DFT (PBE) gives hexagonal close-packed zinc (+1.2% (0001) biaxial strain) (remark: doubtful: the average over energy may be far from the value at the Fermi level itself, and can even change the other way) an electronic density of states near the Fermi level (within about 0.2 eV) of 0.186 states/eV per atom.
PET-OMAD-S (machine-learned potential) gives fergusonite lanthanum niobate (at 12 GPa) (remark: without LO-TO splitting) a highest optical phonon frequency at Γ of 789 cm-1. In experiments on LaNbO4 (monoclinic fergusonite, C2/c) at ambient pressure, the highest zone-centre phonon is 803.4 cm⁻¹ (powder, 300 K, Raman spectroscopy).
DFT (PBE) gives rhombohedral Zr2CN (R3m, no. 160) a volume of 16 Å³ per atom.
PBE0 predicts that rhombohedral sodium hydrogen difluoride (NaHF2) (R-3m, no. 166) (at 6 GPa) has a calculated band gap E_g of 10.5 eV.